Calculated properties

GaInCu$_2$O$_4$ [P$\bar{3}$m1] by PBEsol (remark: doubtful) → shear modulus (Hill average) 44.41 GPa, Young's modulus (Hill average) 121.7 GPa, elastic constant C11 197.3 GPa, elastic constant C12 92.07 GPa, elastic constant C13 124.6 GPa, elastic constant C33 436.5 GPa
PbGeSSe [R3m] by PBEsol → shear modulus (Hill average) 23.65 GPa, Young's modulus (Hill average) 61.37 GPa, elastic constant C11 96.57 GPa, elastic constant C12 28.80 GPa, elastic constant C13 34.93 GPa
Co$_3$Pd [Cmmm] by MACE-MPA-0 (machine-learned potential) → shear modulus (Hill average) 101.2 GPa, Young's modulus (Hill average) 256.6 GPa, Poisson's ratio (Hill average) 0.268, longitudinal speed of sound in a polycrystal 5.763 km/s, transverse speed of sound in a polycrystal 3.243 km/s, elastic Debye temperature 466.4 K
SnNiPd$_2$ [Pmmn] by SevenNet-0 (machine-learned potential) → shear modulus (Hill average) 26.01 GPa, Young's modulus (Hill average) 74.07 GPa
PbSnSSe [R3m] by PET-OMAD-S (machine-learned potential) → shear modulus (Hill average) 24.67 GPa, Young's modulus (Hill average) 64.00 GPa, elastic constant C11 85.18 GPa, elastic constant C12 29.99 GPa, elastic constant C13 43.86 GPa, elastic constant C33 67.30 GPa
NaLaZr2O6 [P4/mmm] by PBEsol → shear modulus (Hill average) 77.40 GPa, Young's modulus (Hill average) 201.2 GPa, elastic constant C11 310.4 GPa, elastic constant C12 65.88 GPa, elastic constant C13 106.0 GPa
wurtzite InAs by PET-OMat-S (machine-learned potential) → shear modulus (Hill average) 24.91 GPa, Young's modulus (Hill average) 63.61 GPa, elastic constant C11 82.54 GPa, elastic constant C12 35.03 GPa, elastic constant C13 23.41 GPa, elastic constant C33 98.27 GPa [measured: InAs (F-43m): shear modulus 28 GPa, Young's modulus 74 GPa]
Ga2AlSb3 [C2221] by r2SCAN → shear modulus (Hill average) 33.88 GPa, Young's modulus (Hill average) 84.12 GPa, Poisson's ratio (Hill average) 0.241, Vickers hardness (empirical estimate) 5.116 GPa, longitudinal speed of sound in a polycrystal 4.430 km/s
NbBiNa$_2$O$_6$ [R3] by SevenNet-l3i5+D3(BJ) (machine-learned potential) → shear modulus (Hill average) 54.68 GPa, Young's modulus (Hill average) 143.2 GPa, elastic constant C11 219.5 GPa, elastic constant C12 84.02 GPa, elastic constant C13 91.56 GPa, elastic constant C33 162.7 GPa
Rb4HgP2 [R-3m] by PET-OMAD-S (machine-learned potential) → shear modulus (Hill average) 6.74 GPa, Young's modulus (Hill average) 17.68 GPa, elastic constant C11 26.18 GPa, elastic constant C12 10.44 GPa, elastic constant C13 7.87 GPa, elastic constant C33 36.62 GPa
ordered TiGa$_{0.5}$Al$_{0.5}$ [Cmmm] by MACE-MPA-0 (machine-learned potential) → shear modulus (Hill average) 71.45 GPa, Young's modulus (Hill average) 179.7 GPa, Poisson's ratio (Hill average) 0.258, longitudinal speed of sound in a polycrystal 6.592 km/s, transverse speed of sound in a polycrystal 3.767 km/s, elastic Debye temperature 495.9 K
Tm4MgHgS8 [F-43m] by MACE-MPA-0 (machine-learned potential) → shear modulus (Hill average) 20.04 GPa, Young's modulus (Hill average) 54.31 GPa, elastic constant C11 78.83 GPa, elastic constant C12 54.45 GPa, elastic constant C44 27.95 GPa
Cd$_3$SrO$_4$ [Pm$\bar{3}$m] by PET-OMat-S (machine-learned potential) → shear modulus (Hill average) 49.47 GPa, Young's modulus (Hill average) 128.8 GPa, elastic constant C11 175.5 GPa, elastic constant C12 74.28 GPa, elastic constant C44 48.73 GPa, Poisson's ratio (Hill average) 0.301
TaGaO$_4$ [I4$_1$/amd] by PBEsol → shear modulus (Hill average) 83.50 GPa, Young's modulus (Hill average) 225.3 GPa, elastic constant C11 446.3 GPa, elastic constant C12 110.9 GPa, elastic constant C13 156.9 GPa
ScBiSe2Te [R3m] by PET-OMat-S+D3(BJ) (machine-learned potential) → shear modulus (Hill average) 28.46 GPa, Young's modulus (Hill average) 71.50 GPa, elastic constant C11 86.84 GPa, elastic constant C12 25.85 GPa, elastic constant C13 32.75 GPa, elastic constant C33 83.07 GPa
TiZrS$_2$Se$_2$ [P3m1] by PBE+D3(BJ) → shear modulus (Hill average) 28.23 GPa, Young's modulus (Hill average) 68.39 GPa, elastic constant C11 119.3 GPa, elastic constant C12 23.91 GPa, elastic constant C13 13.03 GPa, elastic constant C33 50.14 GPa
Mg$_2$HgCdSe$_4$ [Pmm2] by PBE → shear modulus (Hill average) 15.14 GPa, Young's modulus (Hill average) 40.76 GPa
zinc-blende GaAs [F$\bar{4}$3m] by PBE → shear modulus (Hill average) 40.38 GPa, Young's modulus (Hill average) 99.25 GPa, elastic constant C11 99.32 GPa, elastic constant C12 41.85 GPa, elastic constant C44 50.72 GPa, Poisson's ratio (Hill average) 0.229 [measured: shear modulus 46.6 GPa, Young's modulus 120 GPa (zincblende), C11 118 GPa (cubic, single crystal, 298 K), C12 53.8 GPa (zinc blende, 300 K), C44 59.44 GPa (β-ZnS type, single crystal, 298 K), Poisson's ratio 0.24]
WO3 [Pm-3m] by r2SCAN → shear modulus (Hill average) 136.1 GPa, Young's modulus (Hill average) 346.6 GPa, Poisson's ratio (Hill average) 0.274, longitudinal speed of sound in a polycrystal 7.913 km/s, transverse speed of sound in a polycrystal 4.417 km/s
Cd$_6$STe$_5$ [P$\bar{4}$m2] by PET-MAD-S 1.6 (machine-learned potential) → shear modulus (Hill average) 13.50 GPa, Young's modulus (Hill average) 36.46 GPa, elastic constant C11 63.00 GPa, elastic constant C12 23.82 GPa, elastic constant C13 35.33 GPa, elastic constant C33 50.42 GPa
α-Mg3Bi2 [P-3m1] by PBEsol → shear modulus (Hill average) 15.93 GPa, Young's modulus (Hill average) 42.23 GPa, elastic constant C11 64.25 GPa, elastic constant C12 35.51 GPa, elastic constant C13 22.51 GPa, elastic constant C33 73.04 GPa [measured: shear modulus 13.4 GPa (resonant ultrasound spectroscopy), Young's modulus 36 GPa (by resonant ultrasound spectroscopy)]
RuCoIr2Si8 [P2/m] by PET-OMat-S (machine-learned potential) → shear modulus (Hill average) 46.75 GPa, Young's modulus (Hill average) 128.3 GPa, Poisson's ratio (Hill average) 0.372, longitudinal speed of sound in a polycrystal 5.672 km/s, transverse speed of sound in a polycrystal 2.561 km/s, elastic Debye temperature 349.2 K
NbV$_2$C$_3$ [P$\bar{3}$m1] by MACE-MPA-0 (machine-learned potential) → shear modulus (Hill average) 184.5 GPa, Young's modulus (Hill average) 464.8 GPa, elastic constant C11 542.4 GPa, elastic constant C12 179.3 GPa, elastic constant C13 233.8 GPa, elastic constant C33 523.9 GPa
cubic Mg$_2$Ge by PBEsol → shear modulus (Hill average) 44.28 GPa, Young's modulus (Hill average) 103.9 GPa, elastic constant C11 113.0 GPa, elastic constant C12 23.03 GPa, elastic constant C44 43.83 GPa, Poisson's ratio (Hill average) 0.173 [measured: shear modulus 46.8 GPa (Voigt average from measured stiffnesses), C11 117.9 GPa, C12 23 GPa (sound velocities), C44 46.5 GPa]
Zr2CO [R-3m] by SevenNet-l3i5 (machine-learned potential) → shear modulus (Hill average) 78.65 GPa, Young's modulus (Hill average) 208.6 GPa, elastic constant C11 334.9 GPa, elastic constant C12 168.0 GPa, elastic constant C13 136.3 GPa, elastic constant C33 265.9 GPa
ordered MgS$_{0.5}$Se$_{0.5}$ [R3m] by PBE+D3(BJ) → shear modulus (Hill average) 15.95 GPa, Young's modulus (Hill average) 43.34 GPa, elastic constant C11 77.84 GPa, elastic constant C12 38.83 GPa, elastic constant C13 36.57 GPa
Al$_2$Hf$_5$C$_3$ [R$\bar{3}$m] by PET-OMAD-S (machine-learned potential) → shear modulus (Hill average) 96.42 GPa, Young's modulus (Hill average) 234.8 GPa, elastic constant C11 279.8 GPa, elastic constant C12 79.20 GPa, elastic constant C13 73.99 GPa, elastic constant C33 236.8 GPa
Mo$_2$K$_3$O$_7$I [P6$_3$/mmc] by PET-OMat-S (machine-learned potential) → shear modulus (Hill average) 7.28 GPa, Young's modulus (Hill average) 19.69 GPa, elastic constant C11 28.34 GPa, elastic constant C12 15.01 GPa, elastic constant C13 13.02 GPa, elastic constant C33 74.35 GPa
ordered Cs$_{0.5}$Rb$_{0.5}$F [P4/mmm] by PET-MAD-S 1.6 (machine-learned potential) → shear modulus (Hill average) 12.48 GPa, Young's modulus (Hill average) 32.32 GPa, elastic constant C11 42.81 GPa, elastic constant C12 24.70 GPa, elastic constant C13 11.57 GPa, elastic constant C33 54.42 GPa
ReW$_2$Nb [P4mm] by PET-OMat-S (machine-learned potential) → shear modulus (Hill average) 128.7 GPa, Young's modulus (Hill average) 334.1 GPa, elastic constant C11 464.6 GPa, elastic constant C12 185.2 GPa, elastic constant C13 179.7 GPa, elastic constant C33 460.3 GPa
InGaAlSb3 [P3m1] by PBE (remark: doubtful) → shear modulus (Hill average) 22.31 GPa, Young's modulus (Hill average) 57.03 GPa, elastic constant C11 73.90 GPa, elastic constant C12 32.25 GPa, elastic constant C13 21.75 GPa, elastic constant C33 85.95 GPa
4H-Ge [P6$_3$/mmc], starting from the P63/mmc structure by RPBE (remark: doubtful) → shear modulus (Hill average) 40.61 GPa, Young's modulus (Hill average) 97.46 GPa, elastic constant C11 113.0 GPa, elastic constant C12 24.86 GPa, elastic constant C13 22.71 GPa, elastic constant C33 120.9 GPa [measured: Ge (Fd-3m): Young's modulus 130 GPa; Ge (diamond cubic, Fd-3m): shear modulus 52 GPa (300 K, square root of c44(c11-c12)/2 from single-crystal constants)]